LaRu2SiP in I4mm / r2SCAN / ρ_calc: 7.614 g/cm³ / ⟨d_NN⟩: 2.526 Å / a-axis lattice constant: 4.149 Å / unit-cell parameter c: 10.14 Å / average La-site bond length (22 nearest neighbors): 3.462 Å
hexagonal perovskite Ba₅Ta₄O₁₅ / r2SCAN / wavenumber of the lowest-lying optical phonon at the Brillouin zone centre (negative if imaginary): 66.38 cm⁻¹ / mean high-frequency relative permittivity: 4.389 / directionally averaged long-wavelength refractive index: 2.095 / signed birefringence (n_ε − n_ω): -0.109
BaZn₂GaGe in I-4m2, No. 119 / HSE06 (remark: doubtful: it includes the strain energy of another functional's geometry) / formation energy: -0.3 eV per atom
K₄Ca₂Cd₂Bi₃Sb in Fmm2, No. 42 / PET-MAD-S 1.6 (machine-learned potential) / cell volume per atom: 36 A^3/atom
Ga7As4Sb3 in R3m, at 4 GPa / r2SCAN / volumetric strain: -5.564 %
Rb₄HgP₂ in R-3m, No. 166 / MACE-MPA-0 (machine-learned potential) / wavenumber of the lowest-lying optical phonon at the Brillouin zone centre (negative if imaginary): 39.42 cm⁻¹
KNaLi₂Be₄SbP₃ in Cm, No. 8 / PBEsol / Hill shear modulus: 27.07 GPa / aggregate Young's modulus Y (VRH): 68.01 GPa / highest zone-center phonon frequency of the computed cell: 673.6 cm⁻¹ / Poisson's ratio (Hill): 0.256 / longitudinal sound speed in the polycrystalline material: 5.623 km/s / isotropic aggregate V_S: 3.219 km/s
WTiSe3Te in P3m1 / HSE06+D3(BJ) / calculated bandgap energy: 0.0 eV
nickel germanate in Fd-3m, No. 227 / HSE06 (remark: without LO-TO splitting) / highest Γ-point phonon frequency: 771 cm⁻¹
ScNiGe in P-62m / SevenNet-0 (machine-learned potential) / C44: 46.47 GPa / Poisson's ratio (Hill): 0.369 / longitudinal sound speed in the polycrystalline material: 5.390 km/s / isotropic aggregate V_S: 2.458 km/s / Debye temperature from elastic constants: 330.0 K
tantala in Cmmm, No. 65, -1% biaxial strain in the (001) plane / rMGGAC / calculated minimum direct band gap: 3.374 eV; vs measured: unstrained Ta2O5 (Amm2): band gap 4.0 eV (powder, diffuse reflectance)
Sc₃InYN₅ in Imm2, No. 44 / r2SCAN+SOC / cell volume per atom: 12 A^3/atom
double perovskite tricalcium tungstate, +2.25% shear strain between [100] and [010] / PBEsol / wavenumber of the lowest-lying optical phonon at the Brillouin zone centre (negative if imaginary): 68.13 cm⁻¹ / mean high-frequency relative permittivity: 4.425 / directionally averaged long-wavelength refractive index: 2.104
ordered Mg₀.₅Zn₀.₅O in Cm, No. 8 / r2SCAN / ε_s: 7
silver zinc phosphate in I-4, No. 82, -1.6% biaxial strain in the (001) plane / r2SCAN / E(ε) − E(0): 1.184 meV/atom / average of the two in-plane principal stresses (tension taken as positive): -0.822 GPa
SnPtS₂Se₂ in C2/m, No. 12, -0.8% uniaxial strain along [001] / rVV10 (remark: without LO-TO splitting) / highest Γ-point phonon frequency: 300 cm⁻¹
CaMg₆Sc in P-6m2, No. 187, on the lattice of CaMg6Y / HSE06 / calculated bandgap energy: 0.0 eV
CsClF₆ in R-3, No. 148 / r2SCAN / formation energy: -1.3 eV per atom
ditungsten carbide in R-3m, No. 166 / PET-OMAD-S (machine-learned potential) (remark: without LO-TO splitting) / highest Γ-point phonon frequency: 727 cm⁻¹
MgZn₄SSe₄ in R3m, No. 160, at 3 GPa / PBEsol / cell volume per atom: 21 A^3/atom
Hf₃S₄Te₂ in C2/m, No. 12, +2% biaxial strain in the (100) plane, other dimensions held / rVV10 / ⟨d_NN⟩: 2.628 Å / shortest bond length from Hf to its first coordination sphere: 2.524 Å / longest Hf–X distance (X = first-shell neighbor): 2.899 Å
Hf₃VC₄ in I4/mmm, No. 139 / WC / density of states N(E) averaged over approximately E_F ± 0.2 eV: 0.363 states/eV per atom
In₄AuSb₅ in Imm2, No. 44 / r2SCAN / density of states N(E) averaged over approximately E_F ± 0.4 eV: 0.410 states/eV per atom
In4PAsSb2 in Pmm2, at 1.5 GPa / r2SCAN+D3(BJ) / cell volume per atom: 30 A^3/atom